With MACE-MPA-0 (machine-learned potential), we obtain for Cs2PdI6 [I4/mmm] (-0.5% biaxial strain in the (001) plane) (remark: without LO-TO splitting) a maximum zone-center phonon frequency (no LO-TO splitting) of 196 cm⁻¹.

With PET-OMAD-S (machine-learned potential), we obtain for ScY2AlN4 [Cmmm] (remark: without LO-TO splitting) a maximum zone-center phonon frequency (no LO-TO splitting) of 676 cm⁻¹.

With PET-OMat-S (machine-learned potential), we obtain for Sc2In2YN5 [R3m] (remark: without LO-TO splitting) a maximum zone-center phonon frequency (no LO-TO splitting) of 597 cm⁻¹.

With PET-OMAD-S (machine-learned potential), we obtain for K2GaBO4 [F-43m] (remark: without LO-TO splitting) a maximum zone-center phonon frequency (no LO-TO splitting) of 1012 cm⁻¹.

With PBE, we obtain for Al3As2Sb [P3m1] (-3% biaxial strain in the (11-20) plane) (remark: without LO-TO splitting) a maximum zone-center phonon frequency (no LO-TO splitting) of 378 cm⁻¹.

Calculations on wurtzite cadmium selenide with PBE+D3(BJ) (remark: without LO-TO splitting) yield a maximum zone-center phonon frequency (no LO-TO splitting) of 186 cm⁻¹.

Calculations on Sr2ZrHfO6 [Amm2] with MACE-MPA-0 (machine-learned potential) (remark: without LO-TO splitting) yield a maximum zone-center phonon frequency (no LO-TO splitting) of 783 cm⁻¹.

With LDA, we obtain for SnGe [F-43m] (at 3 GPa) (remark: without LO-TO splitting) a maximum zone-center phonon frequency (no LO-TO splitting) of 247 cm⁻¹.

Calculations on Li2ZrMoO4 [P-6m2] with SevenNet-l3i5 (machine-learned potential) (remark: without LO-TO splitting) yield a maximum zone-center phonon frequency (no LO-TO splitting) of 652 cm⁻¹.

With PW91, we obtain for GaInAsN [R3m] (remark: without LO-TO splitting) a maximum zone-center phonon frequency (no LO-TO splitting) of 463 cm⁻¹.

With PBE+D3(BJ), we obtain for ordered Hf0.5Zr0.5S2 [P2/m] (+1% biaxial strain in the (100) plane) (remark: without LO-TO splitting) a maximum zone-center phonon frequency (no LO-TO splitting) of 322 cm⁻¹.

With PET-OMat-S (machine-learned potential), we obtain for Mn2Fe5CoB4 [Pm] (remark: without LO-TO splitting) a maximum zone-center phonon frequency (no LO-TO splitting) of 561 cm⁻¹.

Calculations on GaBNP [R3m] (on the lattice of AlBNP) with PBE+D3(BJ) (remark: without LO-TO splitting) yield a maximum zone-center phonon frequency (no LO-TO splitting) of 930 cm⁻¹.

With Stillinger-Weber (force field), we obtain for ordered Hg0.25Zn0.75S [P-4m2] (+2.4% biaxial strain in the (001) plane, other dimensions held) (remark: without LO-TO splitting) a maximum zone-center phonon frequency (no LO-TO splitting) of 436 cm⁻¹.

With PET-OMat-S (machine-learned potential), we obtain for ordered Sn0.5Ge0.5C6 [R3m] (remark: without LO-TO splitting) a maximum zone-center phonon frequency (no LO-TO splitting) of 1218 cm⁻¹.

Calculations on BTaC2 [P63mc] with PET-OMat-S (machine-learned potential) (remark: without LO-TO splitting) yield a maximum zone-center phonon frequency (no LO-TO splitting) of 837 cm⁻¹.

With PBEsol, we obtain for monoclinic sodium hydroxide (+2.25% biaxial strain in the (010) plane, other dimensions held) (remark: without LO-TO splitting) a maximum zone-center phonon frequency (no LO-TO splitting) of 3675 cm⁻¹.

Experimentally, SnS2 (P-3m1) has a highest zone-centre phonon of 339 cm⁻¹ (single crystal, room-temperature far-infrared reflectivity). With PBE+D3(BJ), we obtain for berndtite (tin disulfide) [P-3m1] (remark: without LO-TO splitting) a maximum zone-center phonon frequency (no LO-TO splitting) of 335 cm⁻¹.

Calculations on Zr3GeO8 [C2/m] with rigid-ion Morse (force field) (remark: without LO-TO splitting) yield a maximum zone-center phonon frequency (no LO-TO splitting) of 955 cm⁻¹.

With PBEsol, we obtain for ordered Ge0.5Si0.5O2 [Pmn21] (remark: without LO-TO splitting) a maximum zone-center phonon frequency (no LO-TO splitting) of 894 cm⁻¹.

With SevenNet-l3i5+D3(BJ) (machine-learned potential), we obtain for AgCuBr2 [P3m1] (remark: without LO-TO splitting) a maximum zone-center phonon frequency (no LO-TO splitting) of 184 cm⁻¹.

Calculations on CaCuP [P63/mmc] (+1.5% uniaxial strain along [0001]) with PET-OMAD-S (machine-learned potential) (remark: without LO-TO splitting) yield a maximum zone-center phonon frequency (no LO-TO splitting) of 302 cm⁻¹.

Calculations on anti-La2O3-type Mg3Sb2 (+0.5% biaxial strain in the (11-20) plane) with r2SCAN (remark: without LO-TO splitting) yield a maximum zone-center phonon frequency (no LO-TO splitting) of 250 cm⁻¹.

With MACE-MPA-0 (machine-learned potential), we obtain for MoSiAs [P4/nmm] (on the lattice of NbSiAs) (remark: without LO-TO splitting) a maximum zone-center phonon frequency (no LO-TO splitting) of 295 cm⁻¹.

With MACE-MPA-0 (machine-learned potential), we obtain for Co6CuAl [P4/mmm] (remark: without LO-TO splitting) a maximum zone-center phonon frequency (no LO-TO splitting) of 292 cm⁻¹.

Calculations on NaAgNb2O6 [R3] with SevenNet-l3i5 (machine-learned potential) (remark: without LO-TO splitting) yield a maximum zone-center phonon frequency (no LO-TO splitting) of 869 cm⁻¹.

With PET-OMat-S (machine-learned potential), we obtain for HfWTi2O8 [Cmm2] (remark: without LO-TO splitting) a maximum zone-center phonon frequency (no LO-TO splitting) of 749 cm⁻¹.

Calculations on TaCrMo4N6 [P3m1] with PET-OMat-S (machine-learned potential) (remark: without LO-TO splitting) yield a maximum zone-center phonon frequency (no LO-TO splitting) of 544 cm⁻¹.

With LDA, we obtain for a sheet of HfSSe (+0.8% uniaxial strain along a shortest lattice vector) (remark: without LO-TO splitting) a maximum zone-center phonon frequency (no LO-TO splitting) of 312 cm⁻¹.

Calculations on Co3PdSiGe [Pm] with SevenNet-0 (machine-learned potential) (remark: without LO-TO splitting) yield a maximum zone-center phonon frequency (no LO-TO splitting) of 364 cm⁻¹.

Measurements on LiH (Fm-3m) find a highest zone-centre phonon of 592 cm⁻¹ (zone-centre TO phonon). With r2SCAN, we obtain for lithium hydride (LiH) [Fm-3m] (remark: without LO-TO splitting) a maximum zone-center phonon frequency (no LO-TO splitting) of 606 cm⁻¹.

Calculations on TiWSi4 [F222] with PET-OMat-S (machine-learned potential) (remark: without LO-TO splitting) yield a maximum zone-center phonon frequency (no LO-TO splitting) of 445 cm⁻¹.